With r²SCAN, we obtain for NaO8V7 (Fm-3m) an E_f of -2.26 eV/atom. Calculations on Ba2S6TiZr (P63mc) with r2SCAN+rVV10 yield an E_f of -2.04 eV/atom. With time-dependent LDA, we obtain for HgIn6Bi2 (R-3m) an energy of the dominant peak in the electron energy-loss spectrum from time-dependent DFT of 11.4 eV. Calculations on brucite-type calcium dihydroxide with HSE06 yield a V/N of 11.2 Å^3/atom. Experiment gives Ca(OH)2 (P-3m1) a volume of 10.97 Å³/atom (298 K, diffraction).